In experiments on unstrained LiF (Fm-3m), the density is 2.6 g/cm³ (single crystal, 293 K). With PBEsol, we obtain for wurtzite LiF (-2% biaxial strain parallel to (11-20)) a lattice constant a of 3.070 Å, a lattice constant c of 4.705 Å, a density of 2.196 g/cm³, a mean distance to the nearest neighbour of 1.854 Å, a shortest distance from Li to its first shell of neighbours of 1.854 Å and a longest distance from Li to its first shell of neighbours of 1.869 Å.
With PBE+U, we obtain for MgAg2VF7 (space group Imma, no. 74) a lattice constant a of 7.592 Å, a lattice constant b of 10.47 Å and a lattice constant c of 7.711 Å.
With PBE, we obtain for Pd3CoSe2Te2 (space group P3m1, no. 156) a lattice constant a of 3.977 Å, a lattice constant c of 11.33 Å, a density of 8.466 g/cm³, a mean distance to the nearest neighbour of 2.652 Å, a shortest distance from Se to its first shell of neighbours of 2.542 Å and a longest distance from Se to its first shell of neighbours of 2.797 Å.
With PBEsol, we obtain for HfZr2TiO8 (space group Pm, no. 6) a lattice constant a of 5.335 Å, a lattice constant b of 3.408 Å, a lattice constant c of 7.579 Å, a density of 6.679 g/cm³, a mean distance to the nearest neighbour of 2.021 Å and a β of the conventional cell of 104.4 °.
Calculations on YFe4Sn4Ge2 (space group I-42m, no. 121) with PBE yield a lattice constant a of 6.402 Å and a lattice constant c of 9.658 Å.
In the lab, Ba2In2O5 (Ima2) shows a = 16.754, b = 6.105, c = 5.973 Å (diffraction, on the paper's own axes). Calculations on brownmillerite Ba2In2O5 with PBEsol yield a lattice constant a of 16.59 Å, a lattice constant b of 6.141 Å, a lattice constant c of 5.960 Å, a density of 6.393 g/cm³, a mean distance to the nearest neighbour of 2.211 Å and a shortest distance from In to another atom of 2.044 Å.
With PBE, we obtain for Hf4CN2 (space group I-4m2, no. 119) (uniaxially strained by -0.75% along [110]) a lattice constant a of 4.558 Å, a lattice constant c of 9.220 Å, a density of 13.07 g/cm³, a mean distance to the nearest neighbour of 2.246 Å, a shortest distance from C to its first shell of neighbours of 2.282 Å and a longest distance from C to its first shell of neighbours of 2.300 Å.
In the lab, Rh (fcc, Fm-3m) shows a density of 12.4 g/cm³ (298 K). Calculations on hcp Rh (space group P63/mmc) with PBE yield a lattice constant a of 2.724 Å, a lattice constant c of 4.385 Å, a density of 12.13 g/cm³, a mean distance to the nearest neighbour of 2.698 Å, a shortest distance from Rh to its first shell of neighbours of 2.698 Å and a longest distance from Rh to its first shell of neighbours of 2.724 Å.
With PBEsol, we obtain for WMoGeSi3 (space group Pm) (-2% biaxial strain in the (001) plane) a lattice constant a of 6.325 Å, a lattice constant b of 3.160 Å, a lattice constant c of 7.984 Å, a density of 9.089 g/cm³, a mean distance to the nearest neighbour of 2.575 Å and a shortest distance from W to its first shell of neighbours of 2.563 Å.
With PBE+U, we obtain for Rb3Cr2O2F7 (space group C2/c) a lattice constant a of 6.128 Å, a lattice constant b of 10.60 Å, a lattice constant c of 14.92 Å and a β of the conventional cell of 90.60 °.
With PBEsol, we obtain for WMoN2 (space group P63/mmc, no. 194) (uniaxially strained by +1.5% along [0001]) a lattice constant a of 2.821 Å, a lattice constant c of 11.60 Å, a density of 12.79 g/cm³, a mean distance to the nearest neighbour of 2.168 Å, a shortest distance from W to its first shell of neighbours of 2.206 Å and a longest distance from W to its first shell of neighbours of 2.206 Å.
Calculations on Dy4RhNi6Sn6 (space group Im-3m, no. 229) with PBE yield a lattice constant a of 8.631 Å.
With PBE, we obtain for MnTiAsSb (space group P3m1, no. 156) a lattice constant a of 3.744 Å, a lattice constant c of 6.211 Å, a density of 6.594 g/cm³ and a mean distance to the nearest neighbour of 2.598 Å.
Calculations on Gd3Pd7BC (space group P63/mmc, no. 194) with PBE+U yield a lattice constant a of 5.551 Å and a lattice constant c of 15.10 Å.
Calculations on SrAl2HfO6 (space group R32, no. 155) with PBE yield a lattice constant a of 5.302 Å, a lattice constant c of 12.91 Å, a density of 6.595 g/cm³ and a mean distance to the nearest neighbour of 1.972 Å.
With PBE+D3(BJ), we obtain for HfSnP2I2 (space group Pm) (-1% biaxial strain in the (100) plane) a lattice constant a of 6.140 Å, a lattice constant b of 3.836 Å, a lattice constant c of 6.954 Å, a density of 6.217 g/cm³, a mean distance to the nearest neighbour of 2.675 Å and a shortest distance from P to its first shell of neighbours of 2.541 Å.